{"compound": "Sn4GeSi3", "space_group": "R3m", "system": "-0.5% biaxial strain in the (0001) plane", "method": "PBE", "calculated band-gap energy [eV]": 0.00}
{"compound": "VWN2", "space_group": "Pmm2", "system": "-2.4% uniaxial strain along [001], other dimensions held", "method": "r2SCAN", "calculated band-gap energy [eV]": 0.00}
{"compound": "Sb", "space_group": "P6/mmm, No. 191", "experimental value": "Sb (R-3m): bulk modulus = 38.3 GPa (298 K)", "method": "r2SCAN", "bulk modulus K [GPa]": 61}
{"compound": "dhcp Pd", "space_group": "P63/mmc, No. 194", "experimental value": "Pd (Fm-3m): volume = 14.75 Å³/atom (diffraction)", "method": "MEAM (force field)", "mean atomic volume [Å3/atom]": 14.7}